First-principles data

[LDA] HfVS4, sheet, +1.6% uniaxial strain in its plane, at right angles to a shortest lattice vector: net moment = 0.16 μB/atom
[rSCAN] Sn4PbTe5 (I4/mmm, #139), +1% uniaxial strain along [100]: energy relative to the unstrained cell = 0.607 meV/atom, uniaxial stress, positive in tension = 0.567 GPa
[rev-vdW-DF2] CdI2-type TiTe2: lowest optical phonon at the zone centre (negative if imaginary) = 99.04 cm⁻¹
[PBE] Al2InN3 (P3m1, #156): volume = 12.4 Å³/atom
[PBE] Cd2SSe (P-4m2, #115): bulk modulus = 49 GPa
[r2SCAN] TiO2-II (Pbcn, #60), -1.5% uniaxial strain along [001] (remark: without LO-TO splitting): top optical phonon = 826 cm-1; vs measured: unstrained TiO2 (rutile, P42/mnm): highest zone-centre phonon = 826 cm⁻¹ (single crystal, B2g mode)
[r²SCAN+rVV10] Pb4S2SeTe (Pm, #6), +2.25% biaxial strain in the (100) plane: calculated smallest direct gap = 0.706 eV
[PET-OMat-S (machine-learned potential)] Pd4GeSi3 (Pm, #6): lowest optical phonon at the zone centre (negative if imaginary) = 81.31 cm⁻¹
[PBEsol] SnGeBi4Te8, atomically thin sheet, -1% uniaxial strain in its plane, at right angles to a shortest lattice vector: transverse strain in the plane = 0.274 %
[PBE] Fe11Ni (P-6m2), on the lattice of Ru11Ni: mean distance to the nearest neighbour = 2.635 Å, mean distance from the Fe site to its 12 nearest neighbours = 2.682 Å
[PBE+D3(BJ)] ReMo3S5Se3 (P3m1, #156): energy of formation = -0.73 eV/atom
[PET-OMat-S (machine-learned potential)] WSnNa2O6 (R-3, #148): bulk modulus = 137 GPa
[LDA] HfGe2SiO8 (Pm, #6), +0.8% biaxial strain in the (001) plane (remark: doubtful: it includes the strain energy of another functional's geometry): energy relative to the unstrained cell = 2.532 meV/atom
[HSE06@PBE] tetragonal rutile SnO2, +1.2% biaxial strain in the (001) plane: calculated smallest direct gap = 2.600 eV; vs measured: unstrained SnO2 (P42/mnm): optical gap = 3.63 eV (powder, diffuse reflectance)
[PBE+U] Sr2FeB2O6 (P21/c): net moment = 0.36 μB/atom
[r2SCAN] LiH (Fm-3m, #225), +3% uniaxial strain along [110]: lowest optical phonon at the zone centre (negative if imaginary) = 536.7 cm⁻¹